Crystal; Space group; Case; Theory; Remark; Result; experimental value
LaRu2SiAs; I4mm, tetragonal; -1% equibiaxial strain in (001); GGA-PBEsol; -; calculated electronic band gap 0.0 eV; -
Ti3Pt2PdIn2Al; Amm2; -; SevenNet-l3i5 (machine-learned potential); -; bulk modulus B0 114 GPa; -
AgCu; Pm-3m, cubic; -; WC; -; "elastic stiffness c44 81.53 GPa; VRH Poisson's ratio 0.402"; -
RbNaCdS2; I-4m2, tetragonal; -; r²SCAN; -; average volume per atom 27 Å3/atom; -
Na2LiTlCl6; Fm-3m; -; r²SCAN; without LO-TO splitting; ω_max(Γ) 301 cm^-1; -
InGa3NP2As; Pmm2, orthorhombic; -; GGA-PBEsol; -; "maximum phonon frequency at Γ (simulation cell) 547.6 cm^-1; energy of mixing ΔE_mix (reference states: In4NP2As and Ga4NP2As, both in space group Pmm2) -24.25 meV atom⁻¹"; -
LaGaSe2; P21; +3% biaxial strain in the (001) plane; GGA-PBEsol; -; "strain energy 15.77 meV atom⁻¹; avg. in-plane stress (+ = tension) 3.362 GPa"; -
TaMo2Pt; Ama2, orthorhombic; -; EAM (force field); -; bulk modulus B0 245 GPa; -
ordered CaZn1.5Cd0.5GaAl; C2, monoclinic; -; GGA-PBEsol; -; bulk modulus B0 64 GPa; -
ZrPd2Ga; Fm-3m, cubic; -; r²SCAN; -; min. optical phonon freq. at Γ (imag. as negative) 72.77 cm^-1; -
Cu5AgSi; P4/mmm, tetragonal; -; PET-OMat-S (machine-learned potential); -; "shear modulus (VRH average) 25.60 GPa; Young's modulus (Voigt–Reuss–Hill average) 71.80 GPa; elastic stiffness c11 160.4 GPa; elastic stiffness c12 86.83 GPa; elastic stiffness c13 117.9 GPa; elastic stiffness c33 138.3 GPa"; -
Ti2N; R-3m; -; BLYP; -; "N(E) within ~0.2 eV of EF 0.916 states/eV per atom; mean carrier speed at the Fermi energy 2.708 10⁵ m/s"; -
MgSiN2; I-42d; on the lattice of CdSiN2; r²SCAN; -; low-frequency dielectric constant 11; unstrained MgSiN2 (Pna21): static permittivity = 10 (powder)
K2NaH2F; Cm, monoclinic; -1.2% equibiaxial strain in (001); GGA-PBEsol; without LO-TO splitting; ω_max(Γ) 887 cm^-1; -
HfPtS3Te; P3m1; -; r²SCAN-L; -; N(E) within ~0.2 eV of EF 0.188 states/eV per atom; -
ordered Al0.5Ga0.5SbO4; P2, monoclinic; -; SevenNet-l3i5 (machine-learned potential); -; bulk modulus B0 179 GPa; -
B2NP; Pmn21; -; GFN1-xTB (tight binding); doubtful; electron band mass 1.65 m₀; -
ordered Sr0.5Ca0.5AuAl; P-3m1, trigonal; at the lattice parameters of SrCaAu2Ga2; r²SCAN; -; ρλ along the c-axis 28.58 10⁻¹⁶ Ω m²; -
cubic antiperovskite Sr3SiO; Pm-3m, cubic; -; r²SCAN; -; average volume per atom 26 Å3/atom; Sr3SiO (Pnma): volume = 25.54 Å³/atom (diffraction)
AuAlSSe; I212121, orthorhombic; -; SG4; -; calculated electronic band gap 0.7 eV; -
ordered Cd2BeS0.5Te2.5; P3m1, trigonal; -; r²SCAN; -; "ρ_calc 5.329 g/cc; average nearest-neighbor distance 2.614 Å; a-axis length 4.338 Å; c-axis length 21.75 Å; average distance from the Be site to its 4 nearest neighbors 2.539 Å"; -
ScAs3Te6; R3m, rhombohedral; -; rVV10; -; electron band mass 0.11 m₀; -
strontium zincate (SrZnO2); P3121, trigonal; -; GGA-PBEsol; -; E_form -2.1 eV/atom; -
Bi3AlTe6; R3m; -; r²SCAN+D3(BJ); -; "ρ_calc 7.151 g/cc; average nearest-neighbor distance 2.999 Å; a-axis length 4.271 Å; c-axis length 62.59 Å; d_avg (Te site to first-shell neighbours) 3.079 Å"; -